According to GGA-PBEsol, PtPdCoMn in Pmm2, #25 (remark: not the ground state) has a calculated band gap of 0.00 eV.

At the rSCAN level, CdZnSe2 in P3m1 (on the lattice of CdZnS2) shows a calculated band gap of 1.48 eV. In the lab, unstrained CdZnSe2 (alloy, F-43m) shows a band gap of 2.1 eV (experimental value quoted from Adachi's 2009 compilation).

According to GGA-PBE, CdCaF4 in R-3m, #166 has a calculated band gap of 4.23 eV.

At the GGA-PBE level, RuFe2Mn3As3 in Amm2, #38 shows a calculated band gap of 0.00 eV.